First-principles data

TiMgB₄ (Pmmm) by SevenNet-0 (machine-learned potential) (remark: without LO-TO splitting) → top optical phonon 842 cm⁻¹
Sr₃RbAsSe₂ (P4/mmm) by PET-OMat-S (machine-learned potential) (remark: without LO-TO splitting) → top optical phonon 178 cm⁻¹
Hf2NbO6 (P-3m1) by MACE-MPA-0 (machine-learned potential) (remark: without LO-TO splitting) → top optical phonon 595 cm⁻¹
half-Heusler ScPtSb (F-43m) by DFT-PBEsol (remark: without LO-TO splitting) → top optical phonon 229 cm⁻¹
MnPO₄ (Cmcm) by SevenNet-0 (machine-learned potential) (remark: without LO-TO splitting) → top optical phonon 972 cm⁻¹
2H-Si, +2.4% uniaxial strain along [0001], other dimensions held by PET-OMAD-S (machine-learned potential) (remark: without LO-TO splitting) → top optical phonon 491 cm⁻¹ [observed: unstrained Si (4-layer polytype, P63/mmc): highest zone-centre phonon 516 cm⁻¹ (powder, Raman at room temperature)]
AlInSc₂N₄ (C2/m) by DFT-PBEsol (remark: without LO-TO splitting) → top optical phonon 647 cm⁻¹
w-BN (P6₃mc) by revPBE+D3 (remark: without LO-TO splitting) → top optical phonon 1126 cm⁻¹ [observed: BN (hexagonal, AA' stacking, P63/mmc): highest zone-centre phonon 1366 cm⁻¹ (Raman spectroscopy)]
Sn₃HfO₈ (Cmmm), -1.5% biaxial strain in the (001) plane, other dimensions held by DFT-PBE (remark: without LO-TO splitting) → top optical phonon 765 cm⁻¹
GaInS₂ (P6̄m2) by PET-OMAD-S+D3(BJ) (machine-learned potential) (remark: without LO-TO splitting) → top optical phonon 337 cm⁻¹
WSe₂, two-dimensional (2D) nanosheet, +0.5% biaxial strain in its plane by DFT-r2SCAN (remark: without LO-TO splitting) → top optical phonon 306 cm⁻¹
CuMg₅O₆ (C2/m) by SevenNet-0 (machine-learned potential) (remark: without LO-TO splitting) → top optical phonon 595 cm⁻¹
GaYN₂ (P4/mmm) by MACE-MPA-0 (machine-learned potential) (remark: without LO-TO splitting) → top optical phonon 518 cm⁻¹
NiCuZn2 (Pmmm), -2.4% biaxial strain in the (010) plane by DFT-PBE (remark: without LO-TO splitting) → top optical phonon 229 cm⁻¹
CdHgS2 (Pmn21) by Stillinger-Weber (force field) (remark: without LO-TO splitting) → top optical phonon 371 cm⁻¹
FeSi-type OsSi by DFT (LDA) (remark: without LO-TO splitting) → top optical phonon 481 cm⁻¹